Within r2SCAN meta-GGA, TiHfC₂ [I4₁/amd] is found to have a V/N of 11.4 Å3/atom.
Within DFT (PBE), wurtzite gallium nitride (-2% uniaxial strain parallel to [0001]) is found to have a V/N of 11.6 Å3/atom. Experimentally, unstrained GaN (P63mc) has a volume of 11.52 Å³/atom (diffraction).
Within PET-OMAD-S (machine-learned potential), B2 ScRu is found to have a V/N of 15.8 Å3/atom. Measurements on it find a volume of 16.43 Å³/atom (diffraction).
SrCd4 [I4/mmm] was studied in MACE-MPA-0 (machine-learned potential), where its V/N equals 28.0 Å3/atom.